Calculated properties

Within hybrid DFT (HSE06), Ca6SeS5 in C2/m, #12 is found to have a mass per unit volume of 2.809 g/cm3, a mean nearest-neighbour (NN) spacing of 2.840 Å, a lattice parameter along the a axis of 7.030 Å, a lattice parameter b of 12.18 Å, a unit cell dimension c of 7.029 Å and a conventional unit cell angle β of 109.5 °.
Within rev-vdW-DF2+U, Cs2Na2MgZnO4 in C2 is found to have an average electron effective mass of 0.32 m₀.
intermetallic CaMgAu2Al in I-4m2, #119 was studied in MACE-MPA-0 (machine-learned potential), where its VRH shear modulus G equals 16.42 GPa, its modulus of elasticity (Hill average) equals 45.13 GPa, its elastic stiffness coefficient c11 equals 66.54 GPa, its elastic stiffness coefficient c12 equals 52.33 GPa, its elastic stiffness coefficient c13 equals 53.41 GPa and its elastic stiffness coefficient c33 equals 98.12 GPa.
Within WC, intermetallic IrPtCu2 in P4mm, #99 is found to have a mean density of states in a window of roughly ±0.2 eV centred on EF of 0.999 states/eV per atom and a mean Fermi speed of 3.183 10⁵ m/s.
Within RPA@r²SCAN, intermetallic W2VMo in Fm-3m, #225 is found to have a formation energy from the elements of -0.1 eV/atom.
Experimentally, CaZnOS (P63mc) has a band gap of 3.7 eV (experimental value quoted from Sambrook et al. 2007). Within hybrid DFT (HSE06), CaZnOS in P63mc, #186 is found to have a calculated minimum vertical band gap of 4.068 eV.
Within DFT (PBEsol), Nb3RuCN2 in Immm is found to have a mean density of states in a window of roughly ±0.2 eV centred on EF of 0.600 states/eV per atom, a VRH shear modulus G of 129.9 GPa, a modulus of elasticity (Hill average) of 335.9 GPa, an isotropic Poisson ratio (VRH) of 0.293, a longitudinal wave velocity of the polycrystalline aggregate of 7.150 km/s and a vt (polycrystal) of 3.867 km/s.
Within DFT (r2SCAN), the silver cadmium zirconium sulfide Ag2CdZrS4 in I-42m, #121 ((100) biaxial strain, ε = -0.5%) (remark: without LO-TO splitting) is found to have a highest-frequency Γ mode without LO–TO splitting of 362 cm^-1.
Within PET-OMat-S+D3(BJ) (machine-learned potential), B3PSb2 in P3m1, #156 (remark: without LO-TO splitting) is found to have a highest-frequency Γ mode without LO–TO splitting of 743 cm^-1.
Within DFT (LDA), Al2Tl2SSe3 in P3m1, #156 is found to have a lowest Γ-point phonon frequency excluding acoustic modes (imaginary reported as negative) of 33.25 cm^-1.
intermetallic Ni2AgCuIn2 in P3m1, #156 was studied in r²SCAN+rVV10, where its mean density of states in a window of roughly ±0.2 eV centred on EF equals 0.448 states/eV per atom.
Sc4As3S in Cmmm, #65 was studied in DFT (r2SCAN) (remark: without LO-TO splitting), where its highest-frequency Γ mode without LO–TO splitting equals 288 cm^-1.
Within PBEsol+DMFT, Rh2ZnIn in P4/mmm (-2% biaxial strain in the (110) plane) is found to have a maximum long-time d-shell magnetic moment in the paramagnetic phase of 0.038 μB, a largest instantaneous d-shell moment m_inst of 1.103 μB and a ratio of the quasiparticle effective mass to the band mass of 1.136.
the copper nickel silicide CuNiSi4 in R-3m, #166 was studied in DFT (PBEsol), where its formation energy from the elements equals -0.2 eV/atom.
Within PBEsol+D3(BJ), In2Al2NP3 in Amm2, #38 ((001) biaxial strain, ε = -1.5%) is found to have an E(ε) − E(0) of 2.981 meV atom⁻¹ and an average of the two in-plane principal stresses (tension taken as positive) of -1.668 GPa.
Within DFT (PBEsol), the yttrium cobalt nickel boride YCoNiB2 in I-4m2, #119 (remark: without LO-TO splitting) is found to have a highest-frequency Γ mode without LO–TO splitting of 564 cm^-1.